{"compound": "V2C", "space_group": "I4/mcm", "method": "PET-OMAD-S (machine-learned potential)", "modulus of rigidity (Hill average) [GPa]": 163.1, "E_Hill [GPa]": 408.4, "elastic tensor component C11 [GPa]": 528.8, "elastic tensor component C12 [GPa]": 112.5, "elastic tensor component C13 [GPa]": 188.5, "elastic tensor component C33 [GPa]": 430.8}
{"compound": "Nb₂GaC (niobium gallium carbide)", "space_group": "R3m, no. 160", "method": "r²SCAN", "density of states N(E) averaged over approximately EF ± 0.2 eV [states/eV per atom]": 0.379, "avg. Fermi velocity vF [10⁵ m/s]": 5.024, "modulus of rigidity (Hill average) [GPa]": 115.7, "E_Hill [GPa]": 288.7, "elastic tensor component C11 [GPa]": 337.6, "elastic tensor component C12 [GPa]": 99.17}
{"compound": "Ni5LiP", "space_group": "P4/mmm", "system": "+3% uniaxial strain along [110]", "method": "PBEsol", "total magnetic moment per atom [μ_B/atom]": 0.1}
{"compound": "Y₅CSe₄", "space_group": "I4/m, no. 87", "method": "PBEsol", "elastic Debye temperature θD [K]": 346.6}
{"compound": "SnHg₂SiP₄", "space_group": "I-4, no. 82", "system": "on the lattice of Hg2GeSiP4", "method": "PBEsol", "modulus of rigidity (Hill average) [GPa]": 34.49, "E_Hill [GPa]": 92.81, "elastic tensor component C11 [GPa]": 133.5, "elastic tensor component C12 [GPa]": 82.51, "elastic tensor component C13 [GPa]": 86.95}
{"compound": "CdSiP₂ (cadmium silicon phosphide)", "space_group": "I-42d, no. 122", "system": "-2.4% uniaxial strain along [110]", "method": "GLLB-SC", "hole effective mass (harmonic mean over directions) [m₀]": 0.366, "observed": "unstrained CdSiP2 (chalcopyrite, I-42d): hole mass = 0.7 m_e"}
{"compound": "K2UO4", "space_group": "Cmmm", "method": "r²SCAN", "formation energy [eV atom⁻¹]": -2.8, "observed": "K2UO4 (I4/mmm): formation enthalpy = -1921 kJ/mol (298.15 K, National Bureau of Standards evaluation of thermochemical measurements)"}
{"compound": "Ga₄As₃Sb", "space_group": "P-43m, no. 215", "method": "r²SCAN", "bulk elastic modulus [GPa]": 67}